Crystal; Space group; Theory; Remark; V/N [A^3/atom]; measured
SrPdCuAsSb; P4/nmm; r²SCAN; -; 21.1; -
La₄FeCo₃Sn₄N₄; I4̄2m; GGA-PBEsol; -; 17.7; -
BiTe₂Cl₄; P1̄; HSE06+D3; -; 34.2; -
Fe-Pt-Ni compound Fe₆Pt₅Ni; Immm; r²SCAN; -; 13.5; -
Tl2Te; P-3m1; PET-OMAD-S (machine-learned potential); -; 33.5; Tl2Te (C2/c): volume 32.68 Å³/atom (293 K, diffraction)
Cd-Hf-Bi compound CdHfBi; Fmmm; PET-OMat-S (machine-learned potential); -; 25.5; -
Cd₄ZnSe₃STe; C2; SevenNet-0 (machine-learned potential); -; 28.9; -
Sr-Mg-Pd-Hg compound SrMgPd₂Hg; F222; GGA-PBEsol; -; 21.7; -
Cu₂CrSnS₄ (copper chromium tin sulfide); P4̄2m; r²SCAN; -; 20.2; -
KGeTe3; P-1; GGA-PBEsol; -; 34.6; -
Co₅GaC₂ (cobalt gallium carbide); Immm; r²SCAN; "not the ground state; doubtful: it relaxed to a cell whose proportions differ from the given one's by over 8%"; 9.5; -
Ta-W-Mo compound TaW₂Mo₅; I4/mmm; HSE; -; 15.8; -
Cs₂O₈IBr; I4̄m2; HSE; -; 22.1; -
AgO (silver oxide); P4₂/mmc; r²SCAN; -; 14.5; AgO (C2/c): volume 13.31 Å³/atom (diffraction)
Zr-Sn compound Zr₂Sn; P4/nmm; r²SCAN; -; 23.0; -
Ca2Cu3O5; Cmmm; MACE-MPA-0 (machine-learned potential); -; 12.1; -
Au-Ag-Cd-Sn compound Au₄Ag₂Cd₂Sn; C2/m; GGA-PBEsol; -; 18.6; -
ordered Pt₃Si₀.₅Ge₀.₅; Cm; r²SCAN; -; 15.2; -
La-Rh-Pd-In compound LaRhPdIn₂; P4/nmm; r2SCAN+rVV10; -; 22.2; -
Sr-Ag-In compound Sr₂Ag₆In; P3̄m1; GGA-PBEsol; -; 22.4; -
HfPt2Pb; P4/mmm; HSE; -; 19.0; -
Lu₂SnGeO₇; Imma; r²SCAN; -; 11.6; -
Sc-Cu-Ag compound Sc₄Cu₃Ag₃; Amm2; SG4; -; 17.2; -
Fr5HF4; I4/m; HSE; -; 30.7; -